Computed values

formula, space group, functional, remark, result, experiment
ilmenite sodium bismuthate, -, MS2, -, length of lattice vector a 5.586 Å; c 15.923 Å, "a = 5.56, c = 16.02 Å (diffraction)"
EuMg2Sb2, P-3m1, HSE, -, length of lattice vector a 4.709 Å; c 7.781 Å, "a = 4.686, c = 7.723 Å (trigonal CaAl2Si2-type, 300 K, powder XRD)"
spinel tricobalt tetrasulfide, -, r2SCAN+D4, -, length of lattice vector a 9.406 Å, "a = 9.401 Å (linnaeite, spinel type, 298 K, X-ray diffraction)"
rock-salt gadolinium arsenide, -, BLYP, -, length of lattice vector a 5.998 Å, a = 5.854 Å
Sr2CuO2Br2, I4/mmm, RPBE, it relaxed far from the starting structure, length of lattice vector a 4.041 Å; c 22.073 Å, "a = 3.991, c = 17.136 Å (single crystal, single-crystal X-ray diffraction)"
L12 PdAu3, -, r2SCANh, -, length of lattice vector a 4.064 Å, -
α-calcium silicon nitride, -, HSE, -, length of lattice vector a 5.112 Å; b lattice parameter 10.180 Å; c 14.782 Å, "a = 5.123, b = 10.207, c = 14.823 Å (150 K, X-ray diffraction, on the paper's own axes)"
Pd2Ga, Pnma, r2SCAN+D4, -, length of lattice vector a 5.510 Å; b lattice parameter 4.047 Å; c 7.776 Å, "a = 5.493, b = 4.064, c = 7.814 Å (diffraction, on the paper's own axes)"
Ba3ThSe7, Imm2, BLYP, -, length of lattice vector a 5.989 Å; b lattice parameter 12.875 Å; c 9.840 Å, -
YCo3B2, P6/mmm, vdW-DF2, -, length of lattice vector a 5.096 Å; c 3.074 Å, "a = 5.033, c = 3.038 Å (diffraction)"
rock-salt LaSe, Fm-3m, optB86b-vdW, -, length of lattice vector a 6.065 Å, "a = 6.067 Å (NaCl type (B1), powder, synchrotron x-ray diffraction)"
osmium diantimonide, Pnnm, PBE0, -, length of lattice vector a 5.940 Å; b lattice parameter 6.692 Å; c 3.207 Å, "a = 5.912, c = 3.196 Å (on the paper's own axes)"
tantalum tetrachloride, C2/m, vdW-DF3-opt2, -, "length of lattice vector a 11.668 Å; b lattice parameter 6.756 Å; c 8.155 Å; ∠(a, c) 131.85 °", "a = 11.898, b = 6.775, c = 8.145 Å (diffraction cell quoted from ICSD 402406, on the paper's own axes)"
cubic zirconia, -, r2SCAN0, -, length of lattice vector a 5.061 Å, a = 5.07 Å (fluorite)
NdGaO3, Pnma, r2SCAN+rVV10, -, length of lattice vector a 5.491 Å; b lattice parameter 7.699 Å; c 5.423 Å, "a = 5.498 Å (295 K, X-ray Bond method, on the paper's own axes)"
C14 HfMn2, -, revPBE, -, length of lattice vector a 4.970 Å; c 8.189 Å, "a = 4.995, c = 8.213 Å (diffraction)"